Within an optimally tuned hybrid (PBE-based, with a spin-orbit correction), Ba2 Ga1 O6 Ta1 [Fm3̄m] is found to have a calculated smallest vertical gap minus fundamental gap at the optimally tuned hybrid level of 0.00 eV.
Within r2SCAN+rVV10, F2 Na1 O1 W1 [Pna2₁] is found to have a highest magnetic moment on any atom of 1.03 μB, a magnetization of 0.00 T and an energy by which FM order is favored over the best competing order of -366 meV per magnetic atom.
Ge1 O1 S1 [Pmc2₁] was studied in HSE06, where its calculated energy band gap equals 4.04 eV.
Ca1 Ge1 Mn1 [P6̄2m] was studied in r2SCAN, where its V/N equals 21.0 Å³/atom. As measured, Ca1 Ge1 Mn1 (P4/nmm) has a volume of 21.68 Å³/atom (diffraction).